Computed values

Task: estimate the DFT-r2SCAN result for the (11-20) surface plane of In3Ga2As4Sb (R3m) (8.5 Å film).
Answer: surface energy 0.47 J/m2

Q: What does DFT-PBEsol give for the (1 0 0) surface plane of RbAuS2 (Cmcm) (14.2 Å film)?
A: The surface energy is 0.17 J/m2.

Task: estimate the DFT-HSE06 result for N(O) in La2Cd2PSbO2 (P4mm) (1 in 8).
Answer: calculated widest gap near the Fermi level 1.088 eV and calculated gap between filled and empty levels 0.000 eV

Task: estimate the DFT-r2SCAN result for a neutral Pt vacancy in CaPtZnAl2 (I4mm) (25-atom cell).
Answer: density of states within about 0.4 eV of the Fermi level 0.453 states/eV per atom

Q: What does DFT-r2SCAN give for the (10-10) surface plane of BaSr2Au6 (P6/mmm) (21.4 Å film) (remark: doubtful)?
A: The density of states within about 0.2 eV of the Fermi level is 0.272 states/eV per atom.

Task: estimate the HISS result for the (0 1 0) surface plane of HfAu5 (Cmmm) (12.0 Å film).
Answer: density of states within about 0.2 eV of the Fermi level 0.386 states/eV per atom

Task: estimate the DFT-r2SCAN result for F(i)^× in Ca4GeSe5 (I4) (30-atom cell).
Answer: largest shift of a host atom 0.437 Å

Q: What does TM give for the (1 1 0) surface plane of In5As2Sb3 (C2/m) (7.8 Å film) (remark: doubtful)?
A: The work function is 4.27 eV.

Task: estimate the MACE-MPA-0 (machine-learned potential) result for Si(Ge) in ScZn2Ge (P4/mmm) (1 in 8).
Answer: substitution energy 0.17 eV

Task: estimate the DFT-r2SCAN result for the (0 1 0) surface plane of In3Ga2P4Sb (Cm) (6.2 Å film).
Answer: surface energy 0.73 J/m2

Q: What does DFT-HSE06 give for the (1 0 0) surface plane of Ni5Ge (Cmmm) (10.6 Å film) (remark: doubtful: the run may have ended in a false, metastable or unconverged electronic or spin state)?
A: The work function is 4.55 eV.

Q: What does GFN1-xTB (tight binding) give for Ga3Al5PAs7 (Pm)?
A: The shear modulus (Hill average) is 30.13 GPa, the Young's modulus (Hill average) is 78.07 GPa, the Poisson's ratio (Hill average) is 0.295 and the Vickers hardness (empirical estimate) is 4.550 GPa.

Task: estimate the DFT-r2SCAN result for the (1 1 0) surface plane of EuIn4 (C2/m) (8.8 Å film).
Answer: magnetic moment 1.47 μB/atom

Q: What does DFT-PBEsol give for V(P)^× in UPS (P4/nmm) (24-atom cell) (remark: doubtful)?
A: The net spin moment of the cell is 16.61 μB.

Task: estimate the DFT-HSE06 result for Ti2B (C2/m).
Answer: formation energy -0.61 eV/atom

Q: What does DFT-PBEsol give for TaW2Mo2Si10 (I4/mmm)?
A: The elastic constant C33 is 520.1 GPa, the elastic constant C44 is 207.2 GPa and the Poisson's ratio (Hill average) is 0.174.

Task: estimate the DFT-PBEsol result for Ti3Mn8Al (P3m1).
Answer: density of states within about 0.4 eV of the Fermi level 1.133 states/eV per atom

Task: estimate the DFT-PBEsol result for Pb substituting for In in a sheet of InGaSeTe (1 in 9) (remark: doubtful).
Answer: work function 4.35 eV

Task: estimate the DFT-r2SCAN result for the (1 0 0) surface plane of Ag4Cu (P4/nmm) (4.3 Å film).
Answer: density of states within about 0.2 eV of the Fermi level 0.305 states/eV per atom

Task: estimate the DFT-PBEsol result for Pb substituting for In in InGeI3 (Cmcm) (1 in 6) (remark: doubtful).
Answer: net spin moment of the cell 0.422 μB and largest spin moment on one atom 0.038 μB

Q: What does DFT-PBEsol give for Zn(Al) in RhPt2CuAl8 (P422) (1 in 16)?
A: The substitution energy is 0.55 eV.

Task: estimate the WC result for MnSb2O6 (P-31m).
Answer: largest spin moment on one atom 4.607 μB
When MnSb2O6 (trigonal chiral P321) is measured, the ordered moment is 4.6 μB (for Mn, 2.6 K, neutron powder diffraction).

Task: estimate the r2SCAN+SOC result for Hf(Ti) (3-fold site) in Ti4W4C5 (R3m) (1 in 8).
Answer: density of states within about 0.4 eV of the Fermi level 0.441 states/eV per atom

Q: What does DFT-HSE06 give for N substituting for O (next to 1 V) in CaV2O5 (Pmmn) (1 in 20) (remark: not the ground state)?
A: The lattice constant a is 3.564 Å, the lattice constant b is 11.32 Å, the lattice constant c is 5.014 Å, the mean distance from the doped site to its nearest neighbour is 1.568 Å and the change in volume per atom is -0.050 %.